First-principles data

Sc2GaSb (Cmcm) / MACE-MPA-0 (machine-learned potential) / bulk modulus 61 GPa
C₈H₂₀AsLiO₄ (C2/c), external pressure of 6 GPa / rVV10 / lowest ω_opt(Γ) (< 0 if imaginary) 43.46 cm^-1
PbTe (P63/mmc), -1% uniaxial strain along [0001] / PBEsol0 / onset energy of strong light absorption (abs. coeff. 10/μm) 2.245 eV / reflectivity R(λ = 589 nm) 46.41 % / real part of the complex refractive index at 589 nm 5.266 / imaginary refractive index (589 nm) 0.198 / real part of the complex refractive index at 193 nm 0.720 / imaginary refractive index (193 nm) 2.238 [experiment: unstrained PbTe (Fm-3m): refractive index 5.48 (at 18520 nm)]
TiTe2 (P63/mmc) / DFT-LDA / density of states within about 0.2 eV of the Fermi energy 0.559 states/eV per atom
ordered Ti₀.₇₅Zr₀.₂₅C (Cmmm) / OFR2 / density of states within about 0.2 eV of the Fermi energy 0.147 states/eV per atom
VNiCoGa (F-43m) / RPA@PBEsol (remark: doubtful: it includes the strain energy of another functional's geometry) / E_f -0.28 eV per atom
BaPdBN (P4/nmm) / DFT (PBEsol) / average volume per atom 15.9 Å^3/atom
NbPdSi (Pnma), under biaxial strain of +1% in the (001) plane / PET-OMAD-S (machine-learned potential) / strain energy per atom 2.811 meV per atom / mean in-plane stress (negative in compression) 2.995 GPa
Lu2ZnNi2 (Immm) / HSE12s+SOC / average volume per atom 17.7 Å^3/atom
KLiSn₄Cl₁₀ (I422) / DFT (r2SCAN) (remark: doubtful) / hole eff. mass (directional harmonic avg.) 1.247 mₑ
NbV₃Mo₂Si₂ (Pmm2), uniaxially strained by +0.5% along [010] / DFT (PBEsol) / average volume per atom 13.8 Å^3/atom
RuPdGe₂Si₂ (R-3m) / SevenNet-l3i5 (machine-learned potential) / elastic constant C11 132.4 GPa / elastic constant C12 143.3 GPa / elastic constant C13 120.2 GPa / elastic constant C33 127.3 GPa / elastic constant C44 6.65 GPa
Zn2AgGaSe4 (Amm2) / DFT (PBEsol) / reflectivity R(λ = 589 nm) 26.59 % / real part of the complex refractive index at 589 nm 2.991 / imaginary refractive index (589 nm) 0.606 / real part of the complex refractive index at 193 nm 1.966 / imaginary refractive index (193 nm) 2.286
CmS₂ (Fm-3m) / DFT (r2SCAN) / bulk modulus 71 GPa
EuAuAg (C2/m) / DFT (r2SCAN) / net magnetization 2.35 μ_B/atom
Ni₃Sn (Fm-3m) / DFT (r2SCAN) / average volume per atom 12.6 Å^3/atom [experiment: volume 13.37 Å³/atom (diffraction)]